Computed values

With DFT (r2SCAN), we obtain for B2 ZnY a volume of 23 Å³ per atom. In the lab, it shows a volume of 22.90 Å³/atom (diffraction). Calculations on GeSi11 (Cm) (+3.6% biaxial strain in the (001) plane, other dimensions held) with HSE06@PBE yield a theoretical band gap of 0.9 eV. With DFT (LDA), we obtain for Ni6SbTe2 (I4mm) a volume of 15 Å³ per atom. With DFT (PBE), we obtain for hexagonal Ni2In (P63/mmc) (at 2 GPa) a lattice constant a of 4.300 Å, a lattice constant c of 5.228 Å, a density of 9.213 g/cm³, a mean distance to the nearest neighbour of 2.526 Å, a shortest distance from Ni to its first shell of neighbours of 2.482 Å and a longest distance from Ni to its first shell of neighbours of 2.805 Å. Experiment gives Ni2In (B82, P63/mmc) at ambient pressure a = 4.18, c = 5.13 Å. With DFT (PBE), we obtain for Sn<sub>2</sub>Pb<sub>3</sub>Si<sub>3</sub> (Pm) a volume of 32 Å³ per atom. With DFT (PBE), we obtain for Cd5Pb3Te8 (Cm) (on the lattice of Cd5Hg3Te8) an electron effective mass of 0.34 electron masses. Calculations on tantalum pentoxide (Cmmm) (+1% equibiaxial strain in (001)) with GW (G0W0@PBE) yield a theoretical band gap of 3.4 eV. Experiment gives unstrained Ta2O5 (phase not stated) a band gap of 4.2 eV (300 K). Calculations on cubic Laves phase NbCo<sub>2</sub> (+2% equibiaxial strain in (001)) with DFT (PBEsol) yield a theoretical band gap of 0.0 eV. As measured, unstrained NbCo2 (MgCu2 type, Fd-3m) has a band gap of 0 eV (a metal, no gap).